DFT results

We ran r²SCAN+U on Ti3O5 (Cmc2_1) and found that its mean atomic volume is 11.8 Å^3/atom. Measurements on Ti3O5 (Cmcm) find a volume of 10.77 Å³/atom (diffraction).
We ran r²SCAN+rVV10 on Y4IrTe2S (P2/m) and found that its mean atomic volume is 26.0 Å^3/atom.